First-principles data

When unstrained Fe (Im-3m) is measured, the volume is 11.84 Å³/atom (diffraction).
Q: What does DFT-PBEsol give for bcc Fe (Im-3m) (+1% biaxial strain in the (001) plane)?
A: The cell volume per atom is 11.1 Å3/atom.

Measurements on unstrained SnSe2 (P-3m1) find a volume of 25.64 Å³/atom (diffraction).
Task: estimate the r2SCAN+D3(BJ) result for stannic selenide (Ibam) (+1.5% uniaxial strain parallel to [100]).
Answer: cell volume per atom 33.0 Å3/atom

Task: estimate the rev-vdW-DF2 result for ordered W₀.₂₅Mo₀.₇₅Se₀.₅Te₁.₅ (P3m1) ((0001) in-plane biaxial strain of +3%).
Answer: cell volume per atom 25.2 Å3/atom

Q: What does MACE-MPA-0 (machine-learned potential) give for Hf₃Mo₂WC₃N₃ (P31m) ((0001) in-plane biaxial strain of +2%)?
A: The cell volume per atom is 11.7 Å3/atom.

Q: What does DFT-PBEsol give for LuAlSi2O7 (C2/c)?
A: The cell volume per atom is 11.3 Å3/atom.

In experiments on LiZnN (F-43m), the volume is 9.67 Å³/atom (diffraction).
Task: estimate the revPBE+D3(BJ) result for LiZnN (F-43m).
Answer: cell volume per atom 9.3 Å3/atom

In the lab, SnF2 (P212121) shows a volume of 18.11 Å³/atom (diffraction).
Q: What does DFT (LDA) give for tin difluoride (P4₁2₁2) (starting from the P41212 structure)?
A: The cell volume per atom is 15.4 Å3/atom.

Task: estimate the rigid-ion Morse (force field) result for SrCaTiSnO₆ (I4̄) ((100) in-plane biaxial strain of -1%).
Answer: cell volume per atom 12.2 Å3/atom

Measurements on GeO2 (P42/mnm) find a volume of 9.26 Å³/atom (diffraction).
Q: What does DFT-PBE give for alpha-cristobalite GeO2 (P41212)?
A: The cell volume per atom is 15.8 Å3/atom.

When Na3As (P63/mmc) is measured, the volume is 25.17 Å³/atom (diffraction).
Task: estimate the PW91 result for trisodium arsenide (P6₃/mmc).
Answer: cell volume per atom 25.7 Å3/atom

Task: estimate the rVV10 result for ZnGeSe₂ (P4mm).
Answer: cell volume per atom 25.0 Å3/atom

In the lab, CuBr (F-43m) at ambient pressure shows a volume of 23.09 Å³/atom (diffraction).
Q: What does PET-OMAD-S (machine-learned potential) give for SC16 copper monobromide (under 2 GPa pressure)?
A: The cell volume per atom is 18.8 Å3/atom.

In experiments on unstrained Ga2O3 (C2/m), the volume is 10.44 Å³/atom (273 K, diffraction).
Q: What does DFT-PBEsol give for gallia (Pbcn) ((001) in-plane biaxial strain of +2.4%)?
A: The cell volume per atom is 9.8 Å3/atom.

Task: estimate the DFT-r2SCAN result for CoPd₃Ge₂ (Amm2).
Answer: cell volume per atom 14.9 Å3/atom

Experimentally, unstrained RbLaS2 (R-3m) has a volume of 30.54 Å³/atom (293 K, diffraction).
Task: estimate the WC result for RbLaS₂ (R3̄m) ((0001) in-plane biaxial strain of +2%).
Answer: cell volume per atom 30.4 Å3/atom

Q: What does PBE+D3(BJ) give for ordered As₂S₁.₅Se₁.₅ (Cm)?
A: The cell volume per atom is 21.7 Å3/atom.